DFT results

r2SCAN+rVV10 run on CdF₄In₂ (space group I4/mmm), +2.4% biaxial strain in the (001) plane finished: volume per atom = 17 A^3/atom
MS2 run on BiHfIr (space group F-43m), on the lattice of HfCoBi finished: calculated lowest direct band-gap energy E_dir = 1.030 eV
r²SCAN run on Ni3Ga (space group I4/mmm) finished: in-plane ρ0 × λ (⊥ c) = 10.52 10⁻¹⁶ Ω m², ρλ figure of merit for c-axis transport = 5.976 10⁻¹⁶ Ω m²
r²SCAN run on Cr₃V₂ (space group I4/mmm), -0.5% biaxial strain in the (110) plane finished: volume per atom = 12 A^3/atom
PBEsol run on As₂BrCClSr₂ (space group Cm) (remark: without LO-TO splitting) finished: maximum zone-center phonon frequency (no LO-TO splitting) = 1095 cm^-1
r²SCAN run on MgZrMn4 (space group F-43m) finished: density of states within about 0.2 eV of the Fermi energy = 1.104 states/eV per atom
LDA run on wolfram (space group P6/mmm) finished: volume per atom = 16 A^3/atom [measured: W (Im-3m): volume = 15.85 Å³/atom (diffraction)]
RS-DDH run on ScIn2AlN4 (space group Cmmm), at 1.5 GPa finished: calculated lowest direct band-gap energy E_dir = 2.047 eV
rSCAN run on Cs3TeH (space group Pm-3m) (remark: doubtful: it includes the strain energy of another functional's geometry) finished: ΔEf = -0.8 eV/atom
r²SCAN run on LiNaO₂Zn (space group P3m1) finished: ΔEf = -1.8 eV/atom
r²SCAN run on In₄S₄SeTe (space group Imm2) finished: largest normal-mode wavenumber at the simulation cell's Brillouin-zone center = 345.6 cm^-1, In₂S₂Te–In₂S₂Se mixing energy (I41md endmembers as reference) = 0.868 meV atom⁻¹
PET-OMAD-S+D3(BJ) (machine-learned potential) run on AuLaSSrTe₂ (space group Cmcm) finished: volume per atom = 26 A^3/atom
HSE06+D3 run on O1-nickel(IV) oxide (space group P-3m1), -0.8% uniaxial strain along [1-100] finished: calculated Eg = 2.7 eV
HSE06 run on Al₄MoPt₂Ti (space group Pmmm) finished: volume per atom = 15 A^3/atom
MACE-MPA-0 (machine-learned potential) run on CdCs₂S₂ (space group Ibam), -0.8% biaxial strain in the (010) plane finished: volume per atom = 36 A^3/atom
GAM run on CoMo₄Si (space group I422) finished: calculated Eg = 0.0 eV
PET-MAD-S 1.6 (machine-learned potential) run on SrSeF6 (space group C2/m) (remark: doubtful: it relaxed to a cell whose proportions differ from the given one's by over 8%; without LO-TO splitting) finished: maximum zone-center phonon frequency (no LO-TO splitting) = 522 cm^-1
rMS-RPBEl run on PtSn (space group Pnma) finished: ΔEf = -0.5 eV/atom [measured: PtSn (P63/mmc): formation enthalpy = -117.2 kJ/mol (298 K, direct calorimetry)]
PBEsol run on Cr₃FeMo₂ (space group R-3m), -3% uniaxial strain along [11-20] finished: lowest optical-branch frequency at the BZ center (negative for an imaginary mode) = 139.3 cm^-1
SOGGA run on BIn₂LaPt₂ (space group P4/mmm) finished: density of states within about 0.2 eV of the Fermi energy = 0.597 states/eV per atom
HSE06 run on C3S (space group P-43m) (remark: doubtful) finished: orientationally averaged effective hole mass (harmonic average) = 2.288 m₀
WC run on D022 Ni₃V, +3.38% shear strain between [100] and [001] finished: density of states within about 0.2 eV of the Fermi energy = 0.671 states/eV per atom, average vF = 2.708 10⁵ m/s
SCAN+rVV10 run on Ca₂O₆SrW (space group C2/m) finished: calculated lowest direct band-gap energy E_dir = 3.362 eV
LDA run on moncheite (platinum ditelluride), +1% uniaxial strain along [11-20], other dimensions held (remark: without LO-TO splitting) finished: maximum zone-center phonon frequency (no LO-TO splitting) = 170 cm^-1
PET-OMAD-S+D3(BJ) (machine-learned potential) run on 2H-tungsten(IV) sulfide (space group P6₃/mmc), +2% biaxial strain in the (0001) plane finished: mean phonon thermal conductivity κph at a temperature of 300 K = 98.14 W/mK, κ_lat ⊥ c at 300 K = 144.4 W/mK, c-axis lattice thermal conductivity at 300 K = 5.533 W/mK, average κL at 300 K (isotopically pure) = 122.8 W/mK [measured: unstrained WS2 (P63/mmc): thermal conductivity = 53 W/(m K) (bilayer), thermal conductivity = 124 W/(m K) (in the basal plane, 295 K), thermal conductivity = 2.9 W/(m K) (along c, 295 K, frequency-domain thermoreflectance)]
PBEsol run on Hf₂IrMn₃ (space group R-3m), -2% biaxial strain in the (11-20) plane (remark: not the ground state; doubtful) finished: volume per atom = 14 A^3/atom
MACE-MPA-0 (machine-learned potential) run on HgSnYb (space group P6₃mc), -2% biaxial strain in the (0001) plane (remark: without LO-TO splitting) finished: maximum zone-center phonon frequency (no LO-TO splitting) = 143 cm^-1
r²SCAN run on GeIn₂K₂O₁₂Si₃ (space group P1) finished: density = 4.332 g/cm³, average nearest-neighbour interatomic distance = 1.792 angstrom, lattice constant a = 5.450 angstrom, lattice parameter b = 6.880 angstrom, lattice parameter c = 6.937 angstrom, mean interatomic distance between germanium and its 4 nearest neighbouring atoms = 1.753 angstrom
SevenNet-0 (machine-learned potential) run on rubidium hexafluoroiridate(V) (space group R-3m) finished: stiffness matrix element C44 = 1.28 GPa, Voigt-Reuss-Hill Poisson ratio ν_VRH = 0.395, aggregate compressional wave velocity VP = 2.018 km/s, transverse elastic wave velocity in the polycrystal = 0.841 km/s, Debye characteristic temperature from elastic data = 109.3 K
HSE06 run on Cs₃FTe (space group Pm-3m) finished: calculated Eg = 3.0 eV
HSE03 run on Ni₂PdZn (space group P4/mmm) finished: net magnetic moment μ = 0.4 μ_B/atom
r²SCAN run on Ge₃Pb₄Si (space group R3m) finished: ΔEf = 0.3 eV/atom